{"formula": "fluorite-type SiO2", "sg": "Fm-3m", "xc": "PBE", "volume per atom [Å3/atom]": 8.0, "observed": "SiO2 (P3221): volume = 12.57 Å³/atom (diffraction)"}
{"formula": "θ-TaN", "case": "+2.4% uniaxial strain along [1-100], other dimensions held", "xc": "revPBE", "DOS within ~0.2 eV of E_F [states/eV per atom]": 0.029, "elastic strain energy [meV per atom]": 11.51, "uniaxial normal stress (compression negative) [GPa]": 13.89}
{"formula": "Cu", "sg": "Fm-3m", "xc": "PBE+D3(BJ)", "volume per atom [Å3/atom]": 11.3, "observed": "volume = 11.79 Å³/atom (293 K, diffraction)"}
{"formula": "hexagonal Na2Te", "sg": "P63/mmc", "xc": "PBE", "ρ [g/cm³]": 3.360, "average nearest-neighbor distance ⟨d_NN⟩ [angstrom]": 3.196, "lattice parameter a [angstrom]": 5.252, "lattice parameter c [angstrom]": 7.182, "mean bond length between the Te site and its 3 nearest neighbours [angstrom]": 3.032, "observed": "Na2Te (Fm-3m): density = 2.9 g/cm³"}
{"formula": "rhombohedral Pb4Sn3Se7", "sg": "R-3m", "case": "R-3m order with 43% unlike pairs", "xc": "MACE-MPA-0 (machine-learned potential)", "formation enthalpy [eV atom⁻¹]": -0.51}
{"formula": "tetragonal CaLa2Te4", "sg": "I-42d", "xc": "PET-MAD-S 1.6 (machine-learned potential)", "formation enthalpy [eV atom⁻¹]": -1.90}
{"formula": "orthorhombic In2Ga2AlN5", "sg": "C2221", "case": "-0.5% uniaxial strain along [010]", "xc": "PBE", "lattice parameter a [angstrom]": 4.709, "b-axis length [angstrom]": 23.62, "lattice parameter c [angstrom]": 4.709, "ρ [g/cm³]": 5.910, "average nearest-neighbor distance ⟨d_NN⟩ [angstrom]": 2.006, "shortest N nearest-neighbour distance [angstrom]": 1.920}
{"formula": "orthorhombic HfZr2GeO8", "sg": "Pmm2", "xc": "SevenNet-l3i5 (machine-learned potential)", "volume per atom [Å3/atom]": 11.3}